Crystal; Symmetry; Case; experimental value; Functional; Remark; Result
Ti3CrN; Pm-3m; at 1.5 GPa; -; DFT-PBEsol; doubtful; largest local magnetic moment (spin contribution) 1.651 Bohr magnetons
ScSi2VO8; I-4m2, #119; -; -; mBJ; -; hole eff. mass (directional harmonic avg.) 2.581 m0
PdNi3Si4; Pm, #6; -0.5% uniaxial strain parallel to [100]; -; PET-OMat-S (machine-learned potential); -; cell volume per atom 12.9 Å^3/atom
CsTlBr3; Fm-3m; -; -; DFT (LDA); doubtful: the gap is so narrow that the bands may be inverted; hole eff. mass (directional harmonic avg.) 0.520 m0
A15 Mo3Os; -; under biaxial strain of -1.2% in the (001) plane; unstrained Mo3Os (Pm-3n): volume = 15.34 Å³/atom (diffraction); PET-OMat-S (machine-learned potential); -; cell volume per atom 15.3 Å^3/atom
B2 CoFe; Pm-3m, #221; -; bulk modulus = 188 GPa (300 K); DFT-PBEsol; -; bulk modulus K 215 GPa
CrSbI; P-6m2; on the lattice of WSbI; -; optB88-vdW; -; magnetic moment 0.94 μB/atom
PtNiCo3; P3m1, #156; -; -; EAM (force field); -; bulk modulus K 181 GPa
ThSe2; Pnma, #62; -; -; DFT-PBEsol; without LO-TO splitting; highest optical phonon frequency at Γ 200 1/cm
SnSi7Ge8; Pm; +2% biaxial strain in the (100) plane; -; DFT-PBEsol; -; cell volume per atom 22.6 Å^3/atom
Ba2ZrSnO6; P4/mmm, #123; under biaxial strain of +1.5% in the (100) plane; -; DFT-PBEsol; -; cell volume per atom 14.7 Å^3/atom
cubic SrHfO3; Pm-3m; -; -; DFT (LDA); -; cell volume per atom 13.3 Å^3/atom
Sr2RuSnO6; I4/m, #87; +1% uniaxial strain parallel to [001]; -; DFT (r2SCAN); -; computed Eg 0.15 eV
TiNbAlC; P-3m1, #164; under biaxial strain of +1.5% in the (0001) plane; -; DFT-PBEsol; -; cell volume per atom 14.3 Å^3/atom
Th2Co17; R-3m; -; -; DFT-PBEsol; -; cell volume per atom 12.4 Å^3/atom
NbOCl3; P4_2/mnm, #136; under 3 GPa; -; rev-vdW-DF2; -; hole eff. mass (directional harmonic avg.) 1.266 m0